Simulation summary

TiVC₂ (#166) | r2SCAN | calculated band-gap energy: 0.0 eV
Sr₈O₇ (#67) | r2SCAN+rVV10 | calculated band-gap energy: 0.0 eV
Sr₇Ag₇CuHg(AsO₄)₈ (#8) | r2SCANh | calculated band-gap energy: 1.4 eV
Ba₉Sb₂Te₆ (#148) | HSE06 | calculated band-gap energy: 1.4 eV
K₆Na₃Al₃Sb₂As₄ (#72) | HSE06 | calculated band-gap energy: 1.8 eV
Sr₅Ru₃H₁₆ (#44) | HSE06 | calculated band-gap energy: 2.3 eV
K₂FeSi₃O₉ (#2) | r2SCAN+U | calculated band-gap energy: 0.6 eV
InAsP₆ (#160) | HSE06 | calculated band-gap energy: 0.0 eV
CsRbCu₂TiSnO₆ (#11) | HSE06 | calculated band-gap energy: 2.5 eV
RbGeCl₃ (#33) | HSE06 | calculated band-gap energy: 3.3 eV; vs observed: RbGeCl3 (P21/m): optical gap 3.9 eV (powder, UV-visible absorption edge)
RhIn (P4/mmm) | r2SCAN | calculated band-gap energy: 0.0 eV
orthorhombic SrSnO₃ (#62) | HSE06 | calculated band-gap energy: 3.6 eV; vs observed: optical gap 3.88 eV (orthorhombic, powder, UV-Vis reflectance)
Sb₃AsS₆ (#26) | HSE06 with spin-orbit coupling | calculated band-gap energy: 1.4 eV
LiCuMgSnS4 (Pc) | r2SCAN | calculated band-gap energy: 1.4 eV
double perovskite La₂MgSnO₆ | r2SCAN | calculated band-gap energy: 3.8 eV
In₂SbSe₂ (#164) | HSE06 | calculated band-gap energy: 0.7 eV
Sn₃V₄O₁₆ (#12) | HSE06 | calculated band-gap energy: 4.3 eV
H3P7O9 (P-1) | r2SCAN | calculated band-gap energy: 3.9 eV
ordered WSe₁.₅S₀.₅ (#160) | HSE06 | calculated band-gap energy: 1.7 eV
Sr₂₃LaPaTe₇O₄₈ (#2) | r2SCANh | calculated band-gap energy: 4.6 eV
Hf₃(BO₃)₄ (#220) | HSE06 | calculated band-gap energy: 6.7 eV
SnV₁₁S₁₆ (#10) | HSE06 | calculated band-gap energy: 0.4 eV
rhombohedral HgTiO₃ (#161) | HSE06 | calculated band-gap energy: 2.9 eV
K₂MgAuAs (#194) | HSE06 | calculated band-gap energy: 1.3 eV
Gd2S3-type Y2O3 (Pnma) | HSE06 | calculated band-gap energy: 4.3 eV; vs observed: Y2O3 (Ia-3): band gap 5.6 eV (approximate)
Ba₅Bi₂O₉Cl₂ (#194) | HSE06 | calculated band-gap energy: 3.7 eV
Mg2NiS2O6F8 (C2/m) | HSE06 | calculated band-gap energy: 2.4 eV
La2Ti3O7Se2 (Cmc21) | HSE06 | calculated band-gap energy: 1.9 eV
ordered Sn₀.₅Si₀.₅OF₂ (#2) | HSE06 | calculated band-gap energy: 5.4 eV
B₄O₃N₂ (#63) | HSE06 | calculated band-gap energy: 6.4 eV
ordered ZnSnSb₀.₅As₁.₅ (#5) | HSE06 | calculated band-gap energy: 0.5 eV
NaCa₃SiS₃ (#111) | r2SCAN | calculated band-gap energy: 0.3 eV